Computed values

Mg$_6$Te$_5$Se (space group C2/m, No. 12), uniaxial strain ε = -2.4% along [010]
functional: GGA-PBEsol
average volume per atom: 24.5 Å3/atom

LiO$_2$I (space group Cmcm, No. 63)
functional: rev-vdW-DF2
average volume per atom: 15.9 Å3/atom

IrPtNi$_2$Al$_4$ (space group I4mm, No. 107)
functional: r²SCAN
average volume per atom: 13.0 Å3/atom

BaIrIn2 (space group Cmcm), -0.5% biaxial strain in the (001) plane
functional: GGA-PBEsol
average volume per atom: 25.0 Å3/atom
experimental value: unstrained BaIrIn2 (Cmcm): volume 25.71 Å³/atom (diffraction)

ScO$_2$ (space group C2/m, No. 12), biaxial ε$_∥$ = -1.2%, (001) plane
functional: HSE12
average volume per atom: 10.3 Å3/atom

HgAsSb (space group P3m1), +2% biaxial strain in the (0001) plane
functional: GGA-PBEsol
average volume per atom: 25.2 Å3/atom

NiSi$_2$P$_3$ (space group Imm2, No. 44)
functional: PET-MAD-S 1.6 (machine-learned potential)
average volume per atom: 17.2 Å3/atom

MgCu$_2$GeSe$_4$ (space group I$\bar{4}$, No. 82)
functional: GGA-PBEsol
average volume per atom: 22.3 Å3/atom

TiCoGe (space group P6$_3$/mmc, No. 194)
functional: HSE06
average volume per atom: 13.0 Å3/atom

ilmenite CdTiO3 (space group R-3), at 2 GPa
functional: GGA-PBEsol
average volume per atom: 11.6 Å3/atom
experimental value: CdTiO3 (R-3) at ambient pressure: volume 11.85 Å³/atom (diffraction)

Zr2CrMnCo2 (space group Cmcm)
functional: GGA-PBEsol
remark: doubtful
average volume per atom: 13.8 Å3/atom

BaSrCd$_4$O$_6$ (space group C2/m, No. 12)
functional: GGA-PBEsol
average volume per atom: 14.7 Å3/atom

TiFe2In (space group P4/mmm)
functional: GGA-PBEsol
average volume per atom: 13.5 Å3/atom

Ta$_2$Ni$_5$Pd$_5$ (space group Pmmm, No. 47)
functional: r²SCAN
average volume per atom: 13.5 Å3/atom

C$_3$H$_5$Sb$_3$O$_8$ (space group Cmc2$_1$, No. 36)
functional: rVV10
average volume per atom: 11.3 Å3/atom

IrCo$_3$Ni (space group Imm2, No. 44), biaxial ε$_∥$ = +1%, (010) plane
functional: rVV10
average volume per atom: 12.0 Å3/atom

Cu$_4$Zn$_2$SnGeSe$_8$ (space group C2, No. 5), P = 1 GPa
functional: PET-OMAD-S (machine-learned potential)
average volume per atom: 21.7 Å3/atom

SrLiP (space group P6$_3$/mmc, No. 194)
functional: WC
average volume per atom: 21.8 Å3/atom

U$_2$Pd$_2$Sn (space group P4/mbm, No. 127)
functional: r²SCAN
remark: doubtful: the cell isn't fully relaxed
average volume per atom: 22.6 Å3/atom

CaLaNi2Pb2 (space group P-3m1)
functional: HSE06
average volume per atom: 22.9 Å3/atom

Hf$_3$TiC$_3$N (space group Amm2, No. 38)
functional: PET-MAD-S 1.6 (machine-learned potential)
average volume per atom: 11.7 Å3/atom

Hf2FeIr2NiAl2 (space group P-4m2)
functional: PET-OMat-S (machine-learned potential)
average volume per atom: 14.9 Å3/atom

L12 VCo$_3$, biaxial ε$_∥$ = +2%, (111) plane
functional: SOGGA
average volume per atom: 10.6 Å3/atom
experimental value: unstrained VCo3 (P6/mmm): volume 11.21 Å³/atom (diffraction)

Co$_3$Fe$_2$Pt (space group P3m1, No. 156)
functional: MACE-MPA-0 (machine-learned potential)
average volume per atom: 12.5 Å3/atom